DFT results

crystal & space group & case & theory & V/N [Å3/atom] & experimental value \\
\hline
ordered Sn0.2Si0.3Ge0.5 & #119 & - & GFN1-xTB (tight binding) & 25 & - \\
N2TaTi & #156 & - & SevenNet-l3i5 (machine-learned potential) & 13 & - \\
TmFe2Al10 & Cmcm & - & DFT-PBE & 16 & - \\
NbWMoS6 & Cm & -1% biaxial strain in the (100) plane & PBE+D3(BJ) & 17 & - \\
Nb4PtZn & #12 & - & DFT (LDA) & 16 & - \\
ordered Zn0.5Cd0.5Se & #156 & - & DFT-PBE & 27 & - \\
Cd3In & #71 & -0.8% uniaxial strain along [100] & PET-MAD-S 1.6 (machine-learned potential) & 23 & - \\
GeO2 & #119 & - & PBE+D3(BJ) & 17 & GeO2 (P42/mnm): volume = 9.26 Å³/atom (diffraction) \\
ordered In0.5Ga1.5O3 & #8 & at 6 GPa & GFN1-xTB (tight binding) & 12 & - \\
Al2O6ScY & #164 & - & DFT-PBE & 11 & - \\
CGeSi14 & P-42m & - & GFN1-xTB (tight binding) & 20 & - \\
GeSiO4 & C2 & - & DFT-PBEsol & 16 & - \\
NbSe4W & #164 & -0.8% biaxial strain in the (0001) plane & GFN1-xTB (tight binding) & 18 & - \\
ordered Ga0.25Al0.75S & #121 & at 2.5 GPa & DFT-r2SCAN & 20 & - \\
wurtzite GaAs & P63mc & +3.6% uniaxial strain along [11-20] & DFT-PBEsol & 23 & unstrained GaAs (F-43m): volume = 22.59 Å³/atom (diffraction) \\
Ge2NiPt3Si2 & #6 & - & SevenNet-l3i5 (machine-learned potential) & 15 & - \\
Nb3S4Se4V & #164 & - & PBE+D3(BJ) & 19 & - \\
elpasolite Cl6Cs2LiLu & - & at 1.5 GPa & r²SCAN+SOC & 27 & - \\
AlO3Sc & #221 & - & DFT-r2SCAN & 9 & AlO3Sc (Pnma): volume = 9.30 Å³/atom (293 K, diffraction) \\
ordered Ba0.5Sr0.5MoO3 & #123 & -3.6% biaxial strain in the (001) plane & PET-OMat-S (machine-learned potential) & 13 & - \\
GaIn2P3 & #44 & - & DFT-PBE & 25 & - \\
AlBi2O6Sc & #123 & at 10 GPa & PET-OMAD-S (machine-learned potential) & 11 & - \\
ordered Sn0.2Si0.8 & #166 & - & RPBE & 24 & - \\
CHfN2Zr2 & #156 & - & DFT-PBE & 12 & - \\